Mg4Ge3Se5Te2 (R3m), ε_biax = -3% in the (0001) plane, all other strains zero / hybrid DFT (HSE06) / theoretical band gap 0.7 eV
Hf3PtS2Se6 (P2/m), ε_[010] = +0.5%, uniaxial / r²SCAN50 / theoretical band gap 3.1 eV
TiIr (P4/mmm), ε_[001] = -1.6%, uniaxial / OFR2 / theoretical band gap 0.0 eV [experiment: unstrained TiIr (phase not stated): band gap 0 eV (a metal, no gap)]
Pt5Zn3 (Cmmm) / TM / theoretical band gap 0.0 eV
NbIrGa5 (P4/mmm), at 15 GPa / hybrid DFT (HSE06) / theoretical band gap 0.0 eV
Ag2SnCl6 (R-3), ε_biax = -3% in the (0001) plane, all other strains zero / DD-PBE0 / theoretical band gap 3.9 eV
MgHg2S3 (Cm) / hybrid DFT (HSE06) / theoretical band gap 1.4 eV
rock-salt NbC (Fm-3m), +1.6% biaxial strain in the (110) plane, other dimensions held / hybrid DFT (HSE06) / theoretical band gap 0.0 eV [experiment: unstrained NbC (Fm-3m): band gap 0 eV (a metal, no gap)]
ordered MnS0.5Se0.5 (I41/amd) / PBEsol+DMFT (remark: not the ground state) / theoretical band gap 0.9 eV
Nb2V3Mo2 (R-3m) / hybrid DFT (HSE06) / theoretical band gap 0.0 eV
Mg3HfAu4 (P4/mmm) / PBEsol+SOC / theoretical band gap 0.0 eV
MgLu3Rh3Cu2 (Amm2), ε_biax = +1.6% in the (001) plane, all other strains zero / DFT (PBEsol) / theoretical band gap 0.0 eV
RbPdAu3C6N6 (P312) / vdW-DF2 / theoretical band gap 0.0 eV
K2LaNb5O15 (P4/mbm), -3.6% biaxial strain in the (001) plane / hybrid DFT (HSE06) / theoretical band gap 3.3 eV
Ba2ZrTaO6 (Fm-3m) / HSEsol+SOC / theoretical band gap 0.0 eV
ZnHg2S2Se (Cmc21), on the lattice of CdHg2S2Se / TPSSh / theoretical band gap 0.7 eV
RuAgF6 (R-3), ε_[0001] = +2.4%, uniaxial / PBEsol+DMFT / theoretical band gap 1.5 eV
V7Pd9 (I4/mmm) / HISS / theoretical band gap 0.0 eV
VMnAl2 (P4/mmm), ε_biax = +3% in the (001) plane, all other strains zero / PBEsol+DMFT / theoretical band gap 0.0 eV
Pu4As3P (Pm-3m), +1.5% biaxial strain in the (001) plane / HISS / theoretical band gap 0.0 eV
Y2Pt3PdAl2 (P3m1) / HSE12s / theoretical band gap 0.0 eV
Rb2K2AgAuP2 (Pm), -1.5% biaxial strain in the (010) plane / M06 / theoretical band gap 2.4 eV
MgBi4O8 (P-1) / r²SCANh / theoretical band gap 1.9 eV
Zn2Ga2N2SO (Pm) / hybrid DFT (HSE06) / theoretical band gap 1.5 eV
WSe2 (P-6m2), at 1.5 GPa / hybrid DFT (HSE06) / theoretical band gap 1.5 eV [experiment: WSe2 (2H, P63/mmc) at ambient pressure: band gap 1.2 eV (bulk, indirect)]
Ru9Co (P-6m2) / BLYP / theoretical band gap 0.0 eV
BaCaCu4O6 (Pmm2) / PBEsol+DMFT / theoretical band gap 0.0 eV
C6H7NO3 (P21/m), at 6 GPa / r²SCAN+D3(BJ) / theoretical band gap 2.9 eV
ScPO4 (Cmcm) / GW (G0W0 from r²SCAN) / theoretical band gap 6.5 eV [experiment: ScPO4 (I41/amd): optical gap 7.0 eV (single crystal, excitonic)]
C4H6N4O3Se2 (P-1), on the lattice of C4H6N4O3S2 / r²SCAN+D4 / theoretical band gap 3.3 eV
SrCaZrVO6 (F-43m) / DFT (LDA) / theoretical band gap 0.0 eV
NaSrRhF6 (P312), biaxially strained by +2.4% in the (0001) plane / AM05 / theoretical band gap 2.0 eV